* cubic Li2NaSb(110) (Fm-3m, No. 225), slab thickness = 12.0 Å: HISS+SOC theoretical smallest valence-to-conduction band gap at the same k-point 1.294 eV
* orthorhombic InHg2RbTe4(010) (I222, No. 23), slab thickness = 8.8 Å: HISS+SOC theoretical smallest valence-to-conduction band gap at the same k-point 2.775 eV
* orthorhombic Cs3H2F(001) (Immm, No. 71), slab thickness = 13.0 Å: DFT-PBEsol theoretical smallest valence-to-conduction band gap at the same k-point 2.451 eV
* rhombohedral Al3InBAs5(11-20) (R3m, No. 160), slab thickness = 7.9 Å: DFT-PBEsol theoretical smallest valence-to-conduction band gap at the same k-point 1.055 eV
* tetragonal Zn2CdMg2Se5(100) (I-4m2, No. 119), slab thickness = 8.2 Å: DFT-HSE06 theoretical smallest valence-to-conduction band gap at the same k-point 2.809 eV
* orthorhombic AlYN2(010) (Pna21, No. 33), slab thickness = 3.5 Å: sX-LDA theoretical smallest valence-to-conduction band gap at the same k-point 2.127 eV
* monoclinic PdCsBr3(110) (C2/c, No. 15), slab thickness = 12.7 Å: DFT-HSE06 theoretical smallest valence-to-conduction band gap at the same k-point 2.419 eV
* monoclinic SnK2Br4 (C2/m, No. 12): r2SCAN+D3(BJ)-ATM theoretical smallest valence-to-conduction band gap at the same k-point 2.799 eV
* monoclinic MgNaRbO2(001) (C2/c, No. 15), slab thickness = 9.3 Å: DFT-PBEsol theoretical smallest valence-to-conduction band gap at the same k-point 1.719 eV
* CsBr (P63/mmc), (11-20) surface, 12.4 Å film: WC theoretical smallest valence-to-conduction band gap at the same k-point 3.693 eV [expt.: bulk CsBr (CsCl type, Pm-3m): band gap 7.3 eV (mostly low-temperature values)]
* orthorhombic CdBe2Se3 (Fdd2, No. 43): HSEsol theoretical smallest valence-to-conduction band gap at the same k-point 3.265 eV
* orthorhombic gallium niobate (GaNbO4) (Pnc2, No. 30), (010) face, slab thickness = 9.3 Å: LAK theoretical smallest valence-to-conduction band gap at the same k-point 3.860 eV
* monoclinic KCl2(001) (C2/m, No. 12), slab thickness = 8.8 Å: DFT-r2SCAN theoretical smallest valence-to-conduction band gap at the same k-point 2.877 eV
* orthorhombic In2ScN3(010) (Immm, No. 71), slab thickness = 9.3 Å: HSEsol theoretical smallest valence-to-conduction band gap at the same k-point 1.583 eV
* orthorhombic MoWSeTe3 (Pmn21, No. 31), two-dimensional (2D) nanosheet, 2-layer: HSEsol theoretical smallest valence-to-conduction band gap at the same k-point 1.250 eV
* monoclinic sodium cyanamide (Na2CN2) (C2/m, No. 12), (010) face, slab thickness = 4.9 Å: DFT (LDA) theoretical smallest valence-to-conduction band gap at the same k-point 2.567 eV
* orthorhombic WYN3(010) (Ama2, No. 40), slab thickness = 21.7 Å: optPBE-vdW theoretical smallest valence-to-conduction band gap at the same k-point 1.718 eV
* BeCdO2 (I-42d), (110) surface, 6.5 Å film: DFT-r2SCAN theoretical smallest valence-to-conduction band gap at the same k-point 2.488 eV
* trigonal Zn2Hg2S3Te(11-20) (P3m1, No. 156), slab thickness = 6.1 Å: DFT (LDA) theoretical smallest valence-to-conduction band gap at the same k-point 1.462 eV
* orthorhombic cesium tetrabromogallate (CsGaBr4) (Pnma, No. 62), (100) face, slab thickness = 18.2 Å: DFT-PBEsol theoretical smallest valence-to-conduction band gap at the same k-point 3.309 eV
* trigonal Zn2MgN2(11-20) (P-3m1, No. 164), slab thickness = 5.0 Å: r2SCAN+D3(BJ) (remark: doubtful: the gap is so narrow that the bands may be crossed or inverted) theoretical smallest valence-to-conduction band gap at the same k-point 0.104 eV
* NaLuO2 (R-3m), (11-20) surface, 9.9 Å film: HSE12 theoretical smallest valence-to-conduction band gap at the same k-point 4.074 eV
* orthorhombic rubidium permanganate (RbMnO4) (Pnma, No. 62), (001) face, slab thickness = 7.6 Å: DFT-HSE06 theoretical smallest valence-to-conduction band gap at the same k-point 3.709 eV
* trigonal LiCsTeCl6(11-20) (P312, No. 149), slab thickness = 9.9 Å: HSE03 theoretical smallest valence-to-conduction band gap at the same k-point 2.263 eV
* tetragonal strontium chromate (SrCrO4) (I41/a, No. 88): DFT-PBEsol theoretical smallest valence-to-conduction band gap at the same k-point 2.454 eV
* rhombohedral Bi2Se2Te (R3m, No. 160), two-dimensional (2D) nanosheet, 2-layer: HISS theoretical smallest valence-to-conduction band gap at the same k-point 1.011 eV [expt.: bulk Bi2Se2Te (alloy, R-3m): band gap 0.25 eV (ARPES at 10-80 K)]
* trigonal RhKTe2(10-10) (P-3m1, No. 164), slab thickness = 14.1 Å: HSE03+SOC theoretical smallest valence-to-conduction band gap at the same k-point 0.932 eV
* monoclinic Al6PAs5 (C2, No. 5): HISS theoretical smallest valence-to-conduction band gap at the same k-point 2.402 eV, hole effective mass (harmonic mean over directions) 0.280 m0
* tetragonal BiBaS2F(100) (P4/nmm, No. 129), slab thickness = 6.3 Å: HISS+SOC theoretical smallest valence-to-conduction band gap at the same k-point 0.742 eV
* monoclinic CdSbSe2I (C2/m, No. 12): HISS+SOC theoretical smallest valence-to-conduction band gap at the same k-point 1.974 eV
* hexagonal SrAs2O6(10-11) (P63/mcm, No. 193), slab thickness = 3.9 Å: DFT-HSE06 theoretical smallest valence-to-conduction band gap at the same k-point 5.421 eV
* orthorhombic RbPS3(110) (Immm, No. 71), slab thickness = 10.7 Å: DFT-HSE06 theoretical smallest valence-to-conduction band gap at the same k-point 3.100 eV